Calculated properties

1. hexagonal aluminium phosphate (AlPO4) (P63mc), -2.4% equibiaxial strain in (0001): PBE+D4 calculated lowest direct bandgap 5.565 eV
2. hexagonal InGaSe2 (P-6m2): PBE+D3(BJ) calculated lowest direct bandgap 0.469 eV
3. monoclinic ZrNbNO3 (P21): LDA calculated lowest direct bandgap 2.589 eV
4. orthorhombic MgGeN2 (Pna21), -2.25% biaxial strain in the (001) plane, other dimensions held: PBEsol+D3 calculated lowest direct bandgap 3.023 eV [experimental value: MgGeN2 (Pna21): band gap 4.28 eV (film, optical transmittance)]
5. trigonal CaMg2Sb2 (P-3m1), uniaxially strained by -0.5% along [11-20]: HSE06@PBE calculated lowest direct bandgap 2.018 eV
6. orthorhombic HfZrTi2O8 (C222), +1.5% equibiaxial strain in (001): GGA-PBE calculated lowest direct bandgap 2.233 eV
7. hexagonal Ca2AsBr (P-6m2): optB88-vdW calculated lowest direct bandgap 1.166 eV
8. rhombohedral ScBiFe2O6 (R3): GGA-PBE (remark: doubtful) calculated lowest direct bandgap 0.951 eV
9. monoclinic arsenic selenide (As2Se3) (C2/m), under biaxial strain of +2% in the (100) plane, other dimensions fixed: PBE+D3(BJ) calculated lowest direct bandgap 0.627 eV [experimental value: unstrained As2Se3 (phase not stated): smallest direct gap 2.0 eV (single crystal, 300 K, optical absorption)]
10. orthorhombic Pb3F5I (Cmc21), +1.2% [010]/[100] shear strain: HSE06@PBE calculated lowest direct bandgap 4.377 eV
11. monoclinic GaAlBN3 (Cm), 4 GPa: HSE06@PBE calculated lowest direct bandgap 3.809 eV
12. InGa2AlO6 (R3), -4.5% uniaxial strain along [1-100], other dimensions held: HSE06@PBE calculated lowest direct bandgap 4.480 eV
13. monoclinic In4GaAlP6 (Pm), uniaxially strained by +1.5% along [100]: HSE06@PBE calculated lowest direct bandgap 1.450 eV
14. SnSi3 (Fmm2), +1% uniaxial strain along [001]: PBE+D2 (remark: doubtful: the gap is so narrow that the bands may be crossed or inverted) calculated lowest direct bandgap 0.295 eV
15. monoclinic Ga6AlN7 (C2/m), +1% equibiaxial strain in (100): r²SCAN calculated lowest direct bandgap 1.680 eV
16. orthorhombic bismuth tantalate (BiTaO4) (Cmmm): GGA-PBEsol calculated lowest direct bandgap 1.650 eV [experimental value: BiTaO4 (P-1): band gap 3.06 eV (powder, UV-vis diffuse reflectance)]
17. monoclinic Ge3SiO8 (P2): GGA-PBEsol calculated lowest direct bandgap 2.130 eV
18. trigonal Al6PAs5 (P3m1): HSE06@PBE calculated lowest direct bandgap 2.393 eV
19. monoclinic WMoS4 (Pm): GW (G0W0@PBEsol) calculated lowest direct bandgap 1.984 eV [experimental value: WMoS4 (alloy, P63/mmc): smallest direct gap 1.85 eV (photoluminescence)]
20. rock-salt strontium oxide: HSE06@PBE calculated lowest direct bandgap 5.080 eV [experimental value: smallest direct gap 5.79 eV (NaCl type, single crystal, 2 K, direct gap at X point)]
21. rhombohedral Ca2SeTe (R-3m), -2% equibiaxial strain in (10-10): HSE06@PBE calculated lowest direct bandgap 3.279 eV
22. Na2Zn3Te4 (P-43m), +1% biaxial strain in the (111) plane: GGA-PBE calculated lowest direct bandgap 1.056 eV
23. cubic SrCaHf2O6 (Fm-3m), constrained to the SrCaTi2O6 lattice: GGA-PBEsol calculated lowest direct bandgap 3.806 eV
24. orthorhombic SnSiO4 (Cmmm): HSE calculated lowest direct bandgap 3.630 eV